{"compound": "LuYLa2O6", "space_group": "P3m1, trigonal", "method": "PBEsol", "formation energy [eV atom⁻¹]": -3.57}
{"compound": "WSnSe4", "space_group": "P-6m2, hexagonal", "method": "rev-vdW-DF2", "formation energy [eV atom⁻¹]": -0.22}
{"compound": "PbCs2O3", "space_group": "Cmcm, orthorhombic", "method": "PBEsol", "formation energy [eV atom⁻¹]": -1.26}
{"compound": "SnGeSSe", "space_group": "R3m", "method": "MACE-MPA-0 (machine-learned potential)", "formation energy [eV atom⁻¹]": -0.30}
{"compound": "Hg5Se4Te", "space_group": "I-4m2, tetragonal", "method": "PBEsol", "formation energy [eV atom⁻¹]": -0.18}
{"compound": "Ga5P3As2", "space_group": "R3m", "method": "MACE-MPA-0 (machine-learned potential)", "formation energy [eV atom⁻¹]": -0.39}
{"compound": "RuTaCN", "space_group": "P3m1, trigonal", "method": "PET-OMat-S (machine-learned potential)", "formation energy [eV atom⁻¹]": -0.09}
{"compound": "Sb6AlP4As3", "space_group": "R3m, rhombohedral", "method": "WC", "formation energy [eV atom⁻¹]": 0.15}
{"compound": "BiTeF", "space_group": "P63mc, hexagonal", "method": "PBE+D3(BJ)", "formation energy [eV atom⁻¹]": -1.12}
{"compound": "Na2MnO3", "space_group": "C2/m", "method": "LDA", "remark": "not the ground state", "formation energy [eV atom⁻¹]": -2.08}
{"compound": "cubic ZrPbO3", "system": "starting from the Pm-3m structure", "method": "PBEsol", "formation energy [eV atom⁻¹]": -2.48}
{"compound": "Al3YTi2O9", "space_group": "Cmmm, orthorhombic", "method": "SevenNet-l3i5 (machine-learned potential)", "formation energy [eV atom⁻¹]": -2.59}
{"compound": "PdPtRb4F12", "space_group": "R-3m, rhombohedral", "method": "PBEsol", "remark": "doubtful: it includes the strain energy of another functional's geometry", "formation energy [eV atom⁻¹]": -2.14}
{"compound": "ZrSiO4", "space_group": "F-43m, cubic", "method": "r2SCAN", "formation energy [eV atom⁻¹]": -3.25, "experiment": "ZrSiO4 (zircon, I41/amd): formation enthalpy -3.4959 eV/atom (298 K)"}
{"compound": "Ni5Pt2Fe", "space_group": "P4/mmm, tetragonal", "method": "r2SCAN", "remark": "doubtful: it includes the strain energy of another functional's geometry", "formation energy [eV atom⁻¹]": -0.16}
{"compound": "YScN2", "space_group": "C2/m", "method": "PBE", "formation energy [eV atom⁻¹]": -2.00}
{"compound": "PdAu2Sn", "space_group": "Fm-3m", "method": "SCAN", "remark": "doubtful: it includes the strain energy of another functional's geometry", "formation energy [eV atom⁻¹]": -0.12}
{"compound": "Zr2Pb2N3F3", "space_group": "Pmmm, orthorhombic", "method": "r2SCAN", "remark": "doubtful: it includes the strain energy of another functional's geometry", "formation energy [eV atom⁻¹]": -1.71}
{"compound": "Hf3SiO8", "space_group": "I-42m", "method": "PBEsol", "formation energy [eV atom⁻¹]": -3.45}
{"compound": "L21 Ni2MnSi", "method": "AM05", "remark": "doubtful: it includes the strain energy of another functional's geometry", "formation energy [eV atom⁻¹]": -0.42}
{"compound": "ReMoS3Te", "space_group": "P3m1, trigonal", "method": "PBE+D3(BJ)", "formation energy [eV atom⁻¹]": -0.47}
{"compound": "TiZrN2", "space_group": "P4/mmm, tetragonal", "method": "PBEsol", "remark": "doubtful: it includes the strain energy of another functional's geometry", "formation energy [eV atom⁻¹]": -1.87}
{"compound": "AuSbTe2", "space_group": "R3m", "method": "PBE", "formation energy [eV atom⁻¹]": 0.07}
{"compound": "D022 Al3V", "space_group": "I4/mmm, tetragonal", "method": "PBEsol+SOC", "formation energy [eV atom⁻¹]": -0.29, "experiment": "formation enthalpy -111 kJ/mol (at 298 K, by calorimetry)"}